{"compound": "tetragonal NiCo2FeN", "space_group": "P4/mmm", "system": "on the lattice of FeCo2PdN", "method": "PBEsol", "remark": "without LO-TO splitting", "ω_max(Γ) [cm-1]": 613}
{"compound": "Hg2SnSiAs4", "space_group": "I-4", "method": "PBEsol", "Voigt–Reuss–Hill shear modulus [GPa]": 26.79, "VRH Young's modulus [GPa]": 70.02, "elastic stiffness coefficient c11 [GPa]": 85.26, "elastic stiffness coefficient c12 [GPa]": 47.88, "elastic stiffness coefficient c13 [GPa]": 49.54, "elastic stiffness coefficient c33 [GPa]": 80.10}
{"compound": "orthorhombic Sc4As3S", "space_group": "Cmmm", "method": "PET-OMAD-S (machine-learned potential)", "ΔEf [eV atom⁻¹]": -1.6}
{"compound": "trigonal ZnHg2Be3S6", "space_group": "P3m1", "method": "r2SCAN", "remark": "without LO-TO splitting", "ω_max(Γ) [cm-1]": 647}
{"compound": "hexagonal InScS2", "space_group": "P63/mmc", "system": "-4.5% biaxial strain in the (0001) plane, other dimensions held", "method": "r2SCAN", "E(ε) − E(0) [meV/atom]": 38.91, "mean in-plane stress (negative in compression) [GPa]": -6.743}
{"compound": "SrZnOTe", "space_group": "P63mc", "system": "+1.5% biaxial strain in the (10-10) plane, other dimensions held", "method": "PBEsol", "E(ε) − E(0) [meV/atom]": 3.490, "mean in-plane stress (negative in compression) [GPa]": 1.575}
{"compound": "orthorhombic YMgNO", "space_group": "Pmc21", "method": "r2SCAN", "average electron effective mass [m_0]": 0.32}
{"compound": "w-BN", "system": "-0.5% biaxial strain in the (11-20) plane", "method": "r2SCAN", "relative change in the (11-20) interplanar spacing [%]": 0.100}
{"compound": "trigonal Al5InAsSb5", "space_group": "P3m1", "method": "GLLB-SC", "calculated Eg [eV]": 1.0}
{"compound": "NbNi3", "space_group": "Pmmn", "system": "+0.8% biaxial strain in the (010) plane", "measured": "unstrained NbNi3 (Pmmn): volume 12.32 Å³/atom (diffraction)", "method": "r2SCAN", "average volume per atom [Å3/atom]": 12}
{"compound": "MgHfN2", "space_group": "R-3m", "system": "-1.5% uniaxial strain along [0001]", "method": "PBEsol", "E(ε) − E(0) [meV/atom]": 2.914, "uniaxial normal stress (compression negative) [GPa]": -5.248}
{"compound": "Cs3KLi4O4", "space_group": "P1", "method": "r2SCAN", "average electron effective mass [m_0]": 0.47}
{"compound": "cubic LiRu2W", "space_group": "Fm-3m", "method": "PBEsol", "electron-phonon coupling parameter": 0.529, "mean free path le of conduction electrons at 300 K [nm]": 4.559}
{"compound": "tetragonal Zn2SnCdTe4", "space_group": "I-4", "system": "-1.5% uniaxial strain along [001]", "method": "PBEsol", "E(ε) − E(0) [meV/atom]": 0.364, "uniaxial normal stress (compression negative) [GPa]": -0.230}
{"compound": "trigonal ZnCaSbH", "space_group": "P3m1", "method": "HSE06", "calculated Eg [eV]": 1.6}
{"compound": "trigonal WCaF6", "space_group": "P312", "method": "PBEsol", "elastic stiffness coefficient c33 [GPa]": 68.19, "elastic stiffness coefficient c44 [GPa]": 29.30, "Hill-averaged Poisson ratio": 0.311, "longitudinal acoustic velocity (polycrystalline average) [km/s]": 3.291, "vt (polycrystal) [km/s]": 1.724, "θD from elastic constants [K]": 231.5}
{"compound": "RbPBr6", "space_group": "C2/m", "method": "r2SCAN", "average volume per atom [Å3/atom]": 35}
{"compound": "MnFe2Ni", "space_group": "I4/mmm", "system": "-1% biaxial strain in the (001) plane", "method": "MEAM (force field)", "minimum optical phonon frequency ω_min at the Γ point (imaginary modes negative) [cm-1]": 166.2}
{"compound": "orthorhombic In5Sb3Te3", "space_group": "Pmm2", "method": "PET-OMat-S (machine-learned potential)", "ΔEf [eV atom⁻¹]": -0.2}
{"compound": "AuGaTe2", "space_group": "I-42d", "method": "PBEsol+SOC", "elastic stiffness coefficient c44 [GPa]": 27.27, "Hill-averaged Poisson ratio": 0.335, "longitudinal acoustic velocity (polycrystalline average) [km/s]": 3.332, "vt (polycrystal) [km/s]": 1.662, "θD from elastic constants [K]": 179.8}
{"compound": "orthorhombic CuSrBaLiO4", "space_group": "Pmmm", "method": "PBEsol+U", "highest zone-center phonon frequency of the computed cell [cm-1]": 551.2, "alloy formation enthalpy from the P4/mmm parent compounds LiSr2CuO4 and LiBa2CuO4 [meV/atom]": 10.83}
{"compound": "triclinic ordered Ta0.5Nb0.5P2", "space_group": "P1", "method": "PBEsol+DMFT", "calculated Eg [eV]": 0.0}
{"compound": "MgNbZnNi", "space_group": "F-43m", "method": "rMS-RPBEl", "density of states within about 0.2 eV of the Fermi energy [states/eV per atom]": 0.603, "Fermi velocity averaged over the Fermi surface [10⁵ m/s]": 3.313}
{"compound": "Al4CO4", "space_group": "Cmc21", "method": "vdW-DF2", "calculated Eg [eV]": 3.6}